DFT results

DFT (LDA) predicts that W5Mo3 (Pm) has a calculated band gap of 0.00 eV.
OFR2 predicts that In2Ga2P3As (P-4m2) has a calculated band gap of 0.85 eV.
DFT (LDA) gives ScSeF (P6_3/mmc) a hole mass (harmonic mean over directions) of 0.398 m_e, a shear modulus (Hill average) of 60.47 GPa, a Young's modulus (Hill average) of 155.2 GPa, an elastic constant C11 of 207.4 GPa and an elastic constant C12 of 115.0 GPa.
PET-MAD-S 1.6+D3(BJ) (machine-learned potential) gives Sn3GeO8 (P-4m2) (at 2.5 GPa) a volume of 12.6 Å³/atom.
DFT-r2SCAN gives Sr4S3Se (P4/mmm) (at 0.5 GPa) a static permittivity of 10.5.
DFT-r2SCAN predicts that Y2HfP3 (I4/mmm) has a density of 5.936 g/cm³, a mean distance to the nearest neighbour of 2.695 Å, a lattice constant a of 3.905 Å, a lattice constant c of 16.48 Å and a mean distance from the P site to its 6 nearest neighbours of 2.757 Å.
N12 gives TaNbBi2 (Pmm2) a volume of 22.2 Å³/atom.
SCAN gives Nb2CoAl8 (P4/mmm) a calculated band gap of 0.00 eV.
MACE-MPA-0 (machine-learned potential) predicts that rhombohedral perovskite lanthanum gallate has a volume of 12.1 Å³/atom. In experiments on it, the volume is 11.91 Å³/atom (diffraction).
PBEsol on HSE06 bands + SOC gives HfTiS4 (P-3m1) (ε_biax = +2.4% in the (0001) plane) a hole mobility at 300 K (mean over directions) of 28.65 cm²/(V s) and a hole mobility at 300 K (normal to the strained plane) of 59.02 cm²/(V s).
DFT (LDA) gives hcp Ru (P63/mmc) a volume of 13.0 Å³/atom. As measured, it has a volume of 13.55 Å³/atom (diffraction).
DFT-r2SCAN predicts that LiSb3O4Br2 (Amm2) (in the unit cell of LiSb3O4Cl2) has a static permittivity of 32.0.
DFT-PBEsol predicts that Be4Mg3Se2Te5 (R3m) has a bulk modulus of 50 GPa.
DFT-r2SCAN gives LaOsSi3 (I4mm) (ε_biax = -2% in the (001) plane) a volume of 17.9 Å³/atom.
DFT-r2SCAN gives CuGa2AsS2 (I-4m2) (remark: without LO-TO splitting) a top optical phonon of 349 cm-1.
r2SCAN+rVV10 gives PtTeCl2 (P2_1/m) (remark: without LO-TO splitting) a top optical phonon of 280 cm-1.
DFT-PBEsol predicts that Al8P5Sb3 (Pm) (ε_biax = +1.5% in the (010) plane) has a volume of 23.8 Å³/atom.
OFR2 gives Y2RuSi (P4/mmm) (on the lattice of Y2RuAl) a density of states within about 0.2 eV of the Fermi level of 0.480 states/eV per atom and a mean Fermi velocity of 5.490 10⁵ m/s.
rigid-ion Morse (force field) predicts that Mg3ZnO4 (P-6m2) (+1.5% biaxial strain in the (0001) plane) has a volume of 11.4 Å³/atom.
DFT (LDA) predicts that GeP (germanium phosphide) (P-6m2) (remark: doubtful: it includes the strain energy of another functional's geometry) has an energy relative to the P-3m1 structure of 250.5 meV/atom.
DFT-PBEsol gives YNbO4 (I41/amd) (on the lattice of YVO4) a static permittivity of 10.1.
DFT (LDA) predicts that Li2TiI6 (R-3) has an elastic constant C13 of 11.23 GPa, an elastic constant C33 of 37.12 GPa, an elastic constant C44 of 11.40 GPa and a Poisson's ratio (Hill average) of 0.248.
DFT-r2SCAN gives LaBiO2Se (P2_1/m) a volume of 21.2 Å³/atom.
DFT-PBEsol gives AlBAs2 (P-4m2) (ε_biax = +0.75% in the (001) plane) a lowest optical phonon at the zone centre (negative if imaginary) of 72.09 cm⁻¹.